Simulation summary

- tetragonal Li2HgSnSe4 [I-42m]: r²SCAN+rVV10, without spin-orbit coupling, over all directions electron effective mass m* 0.17 m0
- InAlTe3 [Cc]: DFT-r2SCAN electron effective mass m* 0.30 m0
- orthorhombic Sr2OI2 [Ibam]: r²SCAN+rVV10, without spin-orbit coupling, over all directions electron effective mass m* 0.50 m0
- monoclinic CaWN3 [C2/m]: r²SCAN, without spin-orbit coupling, over all directions electron effective mass m* 1.17 m0
- orthorhombic CsIn3O5 [Pnma]: r²SCAN, without spin-orbit coupling, over all directions electron effective mass m* 0.29 m0
- Ba2Sc2O5 [Ima2], carriers: electrons: HSE06 with spin-orbit coupling where it matters, over all directions electron effective mass m* 0.76 m0
- MgAl2Se4 [R-3m]: r²SCAN+rVV10, without spin-orbit coupling, over all directions electron effective mass m* 0.21 m0
- orthorhombic InS [Pnnm]: r²SCAN, without spin-orbit coupling, over all directions electron effective mass m* 0.39 m0; vs lab value: electron mass 0.4 m_e (orthorhombic)
- cubic Mg2Ge: HSE06 with spin-orbit coupling where it matters, over all directions electron effective mass m* 0.26 m0; vs lab value: electron mass 0.18 m_e (quoted in a review)
- monoclinic Ag2In2GeS6 [Cc]: HSE06 with spin-orbit coupling where it matters, over all directions electron effective mass m* 0.26 m0
- B20 OsSi: HSE06 with spin-orbit coupling where it matters, over all directions electron effective mass m* 1.48 m0
- monoclinic TiPN3 [C2/c]: r²SCAN, without spin-orbit coupling, over all directions electron effective mass m* 1.20 m0
- Sb2OSe2 [C2/m]: HSE06 with spin-orbit coupling where it matters electron effective mass m* 0.33 m0
- tetragonal K3Ta(O2)4 [I-42m]: DFT-r2SCAN electron effective mass m* 1.72 m0
- wurtzite LiCl: r²SCAN, without spin-orbit coupling, over all directions electron effective mass m* 0.53 m0
- ScAl7N8 [Cm]: r²SCAN, without spin-orbit coupling, over all directions electron effective mass m* 0.32 m0
- alpha-ZnCl2: DFT-r2SCAN electron effective mass m* 0.45 m0
- trigonal Ca4Bi2O9 [P-3c1]: DFT-r2SCAN electron effective mass m* 0.53 m0
- In2AlP3 [I-4m2]: DFT-r2SCAN electron effective mass m* 0.17 m0
- orthorhombic V2O5 [Pnma]: r²SCAN+rVV10, without spin-orbit coupling, over all directions electron effective mass m* 3.63 m0
- RhNbO4 [I41md]: r²SCAN, without spin-orbit coupling, over all directions electron effective mass m* 2.27 m0
- tetragonal TmZnAsO [P4/nmm]: HSE06 with spin-orbit coupling where it matters, over all directions (remark: without spin-orbit coupling) electron effective mass m* 0.35 m0
- HfOS [P213]: HSE06 with spin-orbit coupling where it matters, over all directions electron effective mass m* 1.23 m0
- orthorhombic SrY2O4 [Pnma]: r²SCAN+rVV10, without spin-orbit coupling, over all directions electron effective mass m* 0.81 m0